| formula | symmetry | case | method | remark | result | experimental value |
|---|---|---|---|---|---|---|
| Zn2PbSn | Pm | - | PBE | - | average Sn-site bond length (7 nearest neighbors) 3.054 Å | - |
| Cd2NiWO6 | R-3, No. 148 | - | PBE+U | - | largest local magnetic moment (spin contribution) 1.800 Bohr magnetons | - |
| Ga5SbAs4 | R3m, No. 160 | - | PET-OMat-S (machine-learned potential) | - | formation energy from the elements -0.27 eV/atom | - |
| YZrPt4 | F-43m, No. 216 | - | PBE | - | density of states N(E) averaged over approximately EF ± 0.2 eV 0.601 states/eV per atom | - |
| PtNi3Si8 | R-3m, No. 166 | - | LAK | doubtful: it includes the strain energy of another functional's geometry | formation energy from the elements -0.20 eV/atom | - |
| lead metastannate (PbSnO3) | P4mm, No. 99 | fixed PbTiO3 cell | PBEsol | - | ⟨dNN⟩ 2.081 Å; average Sn-site bond length (5 nearest neighbors) 1.973 Å | - |
| VSn2S3Se3 | P3m1, No. 156 | [1-100] axis strained by -3.6%, remaining dimensions unchanged | LDA | - | net spin moment 0.11 μB per atom | - |
| MgSc2PbO6 | P-6m2, No. 187 | - | PBE | - | cell volume per atom 12.9 Å³ per atom | - |
| GeSn5N8 | F-43m, No. 216 | -3% uniaxial deformation along [001] | r2SCAN | - | mass per unit volume 7.369 g/cm³; ⟨dNN⟩ 2.042 Å; shortest Ge–neighbor distance in the first coordination shell 1.960 Å; first-shell Ge bond distance (max.) 1.960 Å; average transverse strain 0.986 % | - |
| W3Ag | P2/m | - | MACE-MPA-0 (machine-learned potential) | - | VRH shear modulus G 66.26 GPa; Young's modulus E in the Hill approximation 181.3 GPa | - |
| HfWO5 | I4mm | - | PBEsol | doubtful | hole conductivity effective mass (directional harmonic mean) 1.562 mₑ | - |
| BaSnTi2O6 | Amm2, No. 38 | - | PBEsol | - | cell volume per atom 12.6 Å³ per atom | - |
| Cd3SeTe2 | Imm2, No. 44 | - | Stillinger-Weber (force field) | - | K0 46 GPa | - |
| Na4SnS4 | P-421c | +1% uniaxial strain along [110] | r2SCAN | - | hole conductivity effective mass (directional harmonic mean) 1.122 mₑ | - |
| MgFeGa4O8 | F-43m, No. 216 | under an applied pressure of 9 GPa | LDA | doubtful | density of states N(E) averaged over approximately EF ± 0.4 eV 0.212 states/eV per atom; spin polarization near the Fermi level -98.53 % | - |
| MnFePtNi | Pmmm, No. 47 | +1.5% uniaxial deformation along [001] | PBEsol | - | net spin moment 0.00 μB per atom | - |
| Janus SnSSe | P3m1, No. 156 | under biaxial strain of -2.4% in the (0001) plane | SevenNet-0+D3(BJ) (machine-learned potential) | - | E_strain 9.869 meV per atom; avg. in-plane stress (+ = tension) -2.926 GPa | - |
| CoAu2Cu | C2/m | +2.25% shear strain between [100] and [010] | PET-OMat-S (machine-learned potential) | - | E_strain 0.898 meV per atom; shear stress σs 0.851 GPa | - |
| BaPbF2Br2 | R-3m | on the lattice of BaPbF2Cl2 | PBE | - | ⟨dNN⟩ 2.860 Å; average Br-site bond length (7 nearest neighbors) 3.221 Å | - |
| HfZrN2 | P4/mmm, No. 123 | - | MACE-MPA-0 (machine-learned potential) | - | C44 99.59 GPa; Poisson's ratio (Hill) 0.298; polycrystalline longitudinal sound velocity 6.463 km/s; transverse sound velocity vt of the polycrystalline aggregate 3.466 km/s; elastic Debye temperature θD 504.2 K | - |
| Ga5Al3N8 | Cm, No. 8 | -1% uniaxial deformation along [001] | PBE | - | calculated energy band gap 2.70 eV | - |
| BVO4 | I-4 | -0.8% uniaxial strain along [110] | PBEsol | - | cell volume per atom 14.9 Å³ per atom | - |
| D03 LaMg3 | - | - | SevenNet-0 (machine-learned potential) | - | cell volume per atom 26.3 Å³ per atom | volume = 26.29 Å³/atom (diffraction) |
| dititanium trioxide (Ti2O3) | R-3m, No. 166 | - | PBE | - | min. optical phonon freq. at Γ (imag. as negative) 50.85 1/cm | - |